When Mn2Fe3Co5 [P4/mmm] is calculated with DFT (PBEsol) (remark: doubtful), the density is 9.308 g/cm³ and the lattice constant c is 17.29 Å.
When C₈H₇IO₂Ru [P1̄] is calculated with HSE06+D3(BJ), the mean electron mass is 2.09 m_e.
We ran PET-MAD-S 1.6 (machine-learned potential) on AuVS₂ [R3̄m] (at 15 GPa) and found that its volume is 15 Å³/atom. When AuVS2 (P63/mmc) at ambient pressure is measured, the volume is 16.49 Å³/atom (diffraction).
When ZrNi₂Cu [I4/mmm] is calculated with DFT (r2SCAN), the density of states within about 0.2 eV of the Fermi level is 0.404 states/eV per atom and the mean Fermi velocity is 4.576 10⁵ m/s.
When Hf4Ta4MnRu7 [P-43m] is calculated with DFT (PBEsol), the Poisson's ratio (Hill average) is 0.346, the longitudinal speed of sound in a polycrystal is 4.922 km/s, the transverse speed of sound in a polycrystal is 2.391 km/s and the elastic Debye temperature is 319.0 K.
We ran BEEF-vdW on Ir₂Pd₂CoNi₃Si₄ [Amm2] (remark: doubtful: it includes the strain energy of another functional's geometry) and found that its energy of formation is -0.5 eV/atom.
We ran DFT (r2SCAN) on BaY₂Se₃ [P3̄m1] (P3m1 order with 33% unlike pairs) and found that its volume is 27 Å³/atom.
When Ta2Ir12AlGa [I4/mmm] (on the lattice of Ta2Co12AlGa) is calculated with DFT (r2SCAN), the computed band gap is 0.0 eV.
We ran DFT (PBEsol) on Ti₂Rh [I4/mmm] (at 10 GPa) and found that its density of states within about 0.2 eV of the Fermi level is 0.426 states/eV per atom and its mean Fermi velocity is 4.595 10⁵ m/s.
We ran rVV10 on C₈H₉NOS [P1̄] (at 4.5 GPa) and found that its computed band gap is 3.1 eV.
When CoAl₄Ni₂Cu [P4mm] is calculated with DFT (r2SCAN) (remark: without LO-TO splitting), the top optical phonon is 398 cm-1.
When ZnHg₃STe₃ [R3m] is calculated with SevenNet-0 (machine-learned potential), the shear modulus (Hill average) is 8.74 GPa, the Young's modulus (Hill average) is 24.29 GPa, the elastic constant C11 is 48.60 GPa, the elastic constant C12 is 29.23 GPa, the elastic constant C13 is 28.83 GPa and the elastic constant C33 is 61.19 GPa.